compound, space group, system, method, result, measured
Zr2PtNiGe2, "P-4m2, No. 115", on the lattice of Ti2PtNiGe2, HSE06, computed direct band gap 1.151 eV, -
CdHgZn2S4, "Cm, No. 8", -0.75% uniaxial strain along [010], evGW0@r2SCAN, computed direct band gap 2.164 eV, -
B4NAs3, Pmm2, -, HSE06, computed direct band gap 0.817 eV, -
TeSO6, R-3, on the lattice of TeSeO6, r2SCAN, computed direct band gap 1.293 eV, -
BaSrH3Br, C2/m, -, r2SCAN, computed direct band gap 2.642 eV, -
BaSr2S3, "Immm, No. 71", -, LDA, computed direct band gap 1.599 eV, -
zirconium disulphide, "R-3m, No. 166", -3% biaxial strain in the (0001) plane, GW (G0W0 from r2SCAN), computed direct band gap 2.648 eV, -
8H-carborundum, -, -1.5% uniaxial strain along [1-100], r2SCAN0, computed direct band gap 4.802 eV, "unstrained SiC (cubic, F-43m): smallest direct gap 6.0 eV (300 K)"
Ge4SSeTe2, "Pm, No. 6", -, DD-RSH-CAM, computed direct band gap 1.062 eV, -
MgHg2ZnS4, "R3m, No. 160", -, HSE06, computed direct band gap 1.563 eV, -
Ba2H2O2ClBr, "P3m1, No. 156", on the lattice of Sr2H2O2ClBr, DSH, computed direct band gap 8.001 eV, -
KNaZnS2, "C2/c, No. 15", -, DSH, computed direct band gap 4.560 eV, -
chalcopyrite copper aluminium ditelluride, -, -3% biaxial strain in the (100) plane, TASK, computed direct band gap 2.145 eV, "unstrained CuAlTe2 (chalcopyrite, I-42d): band gap 2.06 eV (300 K)"
NaBZrO4, "I-4, No. 82", -, HISS, computed direct band gap 6.869 eV; hole effective mass (harmonic mean over directions) 2.761 m₀; VRH shear modulus G 30.90 GPa; Hill Young's modulus EH 78.60 GPa; elastic stiffness constant C11 112.5 GPa; elastic stiffness constant C12 32.58 GPa, -
tetragonal scheelite bismuth vanadium tetraoxide, "I4_1/a, No. 88", "+3% biaxial strain in the (110) plane, other dimensions held", HSE06, computed direct band gap 3.479 eV, -
Si4GeSn3, "Cm, No. 8", "-3% uniaxial strain along [100], other dimensions held", MS2, computed direct band gap 0.151 eV, -
delta-GaSe, P63mc, -1% uniaxial strain along [11-20], evGW0@r2SCAN, computed direct band gap 2.324 eV, "GaSe (P63mc): band gap 3.5 eV (film, 1 layer, 77 K, scanning tunnelling spectroscopy)"
Mg3Hg3Se4Te2, P3m1, -, HSE06, computed direct band gap 0.422 eV, -
NbRuAs, "F-43m, No. 216", on the lattice of NbRuSb, HSE06, computed direct band gap 2.052 eV, -
CuHg2AlTe4, "Cm, No. 8", -, r2SCAN, computed direct band gap 0.306 eV, -
MgCdSSe, P3m1, +1% biaxial strain in the (0001) plane, GLLB-SC, computed direct band gap 2.586 eV, -
rock-salt LaN, Fm-3m, -, HSE06, computed direct band gap 0.816 eV, -
In3Al2N5, "I-4m2, No. 119", -, HSE06, computed direct band gap 1.550 eV, "Al0.40In0.60N (alloy, P63mc): optical gap 2.3 eV (film, 298 K, apparent gap, high residual carrier concentration, optical transmittance)"
MgTiO3, Cmc21, -, vdW-DF2, computed direct band gap 2.291 eV, "MgTiO3 (geikielite, R-3): band gap 3.7 eV"
Ag2Zn2TeO6, C2/m, at 4 GPa, r2SCAN, computed direct band gap 1.333 eV, -
SrCa2As2, "P-3m1, No. 164", +2.4% biaxial strain in the (0001) plane, r2SCANh, computed direct band gap 2.419 eV, -
GaAlS2Se, "Cm, No. 8", -, HSE06, computed direct band gap 3.132 eV, -
Y2InSbTe6, "Cm, No. 8", on the lattice of Bi2InSbTe6, HSE06+D3(BJ), computed direct band gap 1.222 eV, -
KCuS, "P-6m2, No. 187", -, LDA, computed direct band gap 0.647 eV, -
CdGa4P4Se, "R3m, No. 160", -, MN15-L, computed direct band gap 2.186 eV, -
Na3Hg2In3Te8, "P-4, No. 81", -, AM05, computed direct band gap 0.724 eV, -
Ca2PtSe, R-3m, -, evGW0@r2SCAN, computed direct band gap 1.586 eV, -